Simulation summary

formula & space group & method & result & experimental value \\
\hline
AgCrP$_{2}$Se$_{6}$ & P$\bar{3}$1c & r²SCAN+rVV10 & volume 23.4 Å³ per atom & - \\
CsNbMo$_{2}$S$_{6}$ & Pmm2 & r²SCAN+rVV10 & bulk modulus 39 GPa & - \\
CuS & C2/c & DFT-PBE & density 4.42 g/cm³; energy above competing phases 57 meV/atom; cohesive energy 3.44 eV/atom; states at Fermi level 0.40 per eV per atom & CuS (P63/mmc): density = 4.68 g/cm³, cohesive energy = 670.2 kJ/mol (standard enthalpy of atomisation at 298 K) \\
r-boron monosulfide & R$\bar{3}$m & r²SCAN+rVV10 & bulk modulus 60 GPa & bulk modulus = 42.2 GPa (rhombohedral r-BS, powder, 300 K, synchrotron X-ray diffraction in diamond anvil cell) \\
KVO$_{2}$ & Pna2$_{1}$ & DFT-r2SCAN & formation energy -2.23 eV per atom & - \\
ZrRhSn & P$\bar{6}$2m & DFT-r2SCAN & net magnetic moment 0.00 μB per atom & - \\
Ba$_{3}$MgTe$_{4}$ & I$\bar{4}$3m & DFT-PBE & volume 37.0 Å³ per atom & - \\
poitevinite (CuSO$_{4}$·H$_{2}$O) & - & r²SCAN+rVV10 & calculated band gap 1.53 eV & - \\
CsRb$_{2}$P & Fm$\bar{3}$m & DFT-r2SCAN & density 3.74 g/cm³; energy above competing phases 26 meV/atom; cohesive energy 1.66 eV/atom & - \\
CoInCm2O6 & P21/c & DFT-r2SCAN & volume 12.1 Å³ per atom & - \\
Bi$_{4}$TeSe$_{5}$ & Pm & optB86b-vdW & density 7.53 g/cm³; energy above competing phases 2 meV/atom & - \\
BaCrTeSe & P21/m & DFT-PBE & calculated band gap 0.82 eV & - \\